{"compound": "WAcLuO6", "space_group": "P-31c, trigonal", "method": "DFT (r2SCAN)", "formation energy from the elements [eV atom⁻¹]": -3.2}
{"compound": "Ti3Cu4Si4", "space_group": "Immm", "method": "DFT (r2SCAN)", "V/N [Å3/atom]": 14}
{"compound": "CsVS2", "space_group": "I-42d", "method": "DFT (PBE)", "largest local moment [μ_B]": 1.62, "μ_0M_s [T]": 0.19, "Fermi-level spin polarization magnitude [%]": 100, "energy of the lowest non-ferromagnetic order relative to the ferromagnetic state [meV per magnetic atom]": 53}
{"compound": "Ti3LiC2", "space_group": "P63/mmc, hexagonal", "system": "no spin", "method": "DFT (r2SCAN)", "formation energy from the elements [eV atom⁻¹]": -0.6}
{"compound": "NbTmSr2O6", "space_group": "Imm2, orthorhombic", "method": "hybrid DFT (HSE06)", "formation energy from the elements [eV atom⁻¹]": -3.2}
{"compound": "AuAgF5", "space_group": "P-1, triclinic", "method": "DFT (r2SCAN)", "magnetic moment [μB/atom]": 0.0}
{"compound": "Be2CaN2", "space_group": "Fddd, orthorhombic", "method": "DFT (PBE)", "mass density [g/cm3]": 3.16, "ΔE vs. competing phases [meV atom⁻¹]": 80, "cohesion energy [eV atom⁻¹]": 4.99}
{"compound": "FeAg2Cl4", "space_group": "I-42m, tetragonal", "method": "r²SCAN+U+rVV10", "formation energy from the elements [eV atom⁻¹]": -0.8}
{"compound": "PaScF8", "space_group": "P4/mcc, tetragonal", "method": "r²SCAN+rVV10", "magnetic moment [μB/atom]": 0.0}
{"compound": "RbTlSe2", "space_group": "I4/mcm", "method": "hybrid DFT (HSE06)", "calculated minimum direct energy gap [eV]": 1.96}
{"compound": "PtSmH5", "space_group": "Pmc21, orthorhombic", "method": "DFT (r2SCAN)", "V/N [Å3/atom]": 10}
{"compound": "SnInGeTe", "space_group": "P-3m1, trigonal", "method": "DFT (r2SCAN)", "mass density [g/cm3]": 5.43, "ΔE vs. competing phases [meV atom⁻¹]": 13, "cohesion energy [eV atom⁻¹]": 3.18}
{"compound": "Sr2HfTiO6", "space_group": "I4/m", "method": "DFT (PBE)", "formation energy from the elements [eV atom⁻¹]": -3.2}
{"compound": "Al3CuLi2", "space_group": "P63/mmc, hexagonal", "method": "DFT (PBE)", "magnetic moment [μB/atom]": 0.0}
{"compound": "PbPtZr", "space_group": "F-43m, cubic", "method": "hybrid DFT (HSE06)", "calculated minimum direct energy gap [eV]": 2.04}
{"compound": "PtTl2F6", "space_group": "P-3m1, trigonal", "method": "DFT (r2SCAN)", "magnetic moment [μB/atom]": 0.0}
{"compound": "In4Sr", "space_group": "C2/m, monoclinic", "method": "DFT (r2SCAN)", "V/N [Å3/atom]": 29}
{"compound": "HfEuP2", "space_group": "R-3m, rhombohedral", "method": "DFT (r2SCAN)", "magnetic moment [μB/atom]": 0.0}
{"compound": "Eu6N3I2Cl", "space_group": "P-3m1, trigonal", "method": "DFT (r2SCAN)", "remark": "the magnetic order is undecided", "magnetic moment [μB/atom]": 3.5}
{"compound": "OsNiO4", "space_group": "P2/c, monoclinic", "method": "DFT (r2SCAN)", "formation energy from the elements [eV atom⁻¹]": -1.2}
{"compound": "Ta7C6", "space_group": "R-3, rhombohedral", "method": "DFT (PBE)", "magnetic moment [μB/atom]": 0.0}
{"compound": "YAuSn", "space_group": "P63mc", "method": "DFT (r2SCAN)", "V/N [Å3/atom]": 24, "lab value": "volume 22.87 Å³/atom (diffraction)"}
{"compound": "RhNaCs2Cl6", "space_group": "Fm-3m, cubic", "method": "DFT (PBE)", "formation energy from the elements [eV atom⁻¹]": -1.5}
{"compound": "LiIr2O3(OH)3", "space_group": "Cm", "method": "r²SCAN+D4", "formation energy from the elements [eV atom⁻¹]": -1.1}